Simulation summary

Within r²SCAN, the (0001) facet of rhombohedral Ca₂Al₃Si (R3̄m) (remark: on (0001), N next to Al and Ca, H to Ca and Si) is found to have an energy of NH3's fragments side by side in r2SCAN of -0.99 eV.
The (211) facet of tetragonal thorium tetraboride (ThB₄) (P4/mbm) was studied in r²SCAN, where its work function equals 3.79 eV.
The (20-1) surface of RuRh16Pt7 (Cm) was studied in r²SCAN, where its surface energy equals 2.46 J/m².
Within r²SCAN, the (10-11) surface of Mn3FeSi4 (R3) is found to have an adsorption energy of O by r2SCAN of -0.767 eV.
Within r²SCAN+U, orthorhombic barium metavanadate (BaV₂O₆) (C222) is found to have a theoretical least direct gap of 3.25 eV.
Within r²SCAN+rVV10, trigonal Cd₅Te₄Se (P3m1) is found to have a bulk modulus of 44 GPa.
tetragonal Li₈Mg₄₈Sc₇GaO₆₄ (I4/mmm) was studied in r²SCAN, where its energy of formation equals -3.01 eV per atom.
Within the study of a defect (r²SCAN, against HSE06's band edges), interstitial Cl in beta-Ga2O3 (C2/m) is found to have a defect's formation energy in mid-gap, under the growth that favours it of 5.20 eV and an interstitial's formation energy in mid-gap, from its element of 4.00 eV.
Within HSE06+D3, triclinic CaSb₂F₁₂ (P1̄) is found to have an energy of formation of -2.73 eV per atom.
The (110) facet of tetragonal Pd₂AgGa (P4/mmm) was studied in r²SCAN, where its work function equals 4.54 eV.
Within DD-RSH-CAM with spin-orbit coupling, orthorhombic barium zinc oxysulfide (BaZnOS) (Cmcm) is found to have a theoretical band gap of 4.18 eV. Experimentally, BaZnOS (Cmcm) has a band gap of 3.9 eV (powder, diffuse reflectance).
monoclinic In₂V₂O₇ (C2/m) was studied in r²SCAN, where its shear modulus equals 50 GPa and its Young's modulus equals 134 GPa.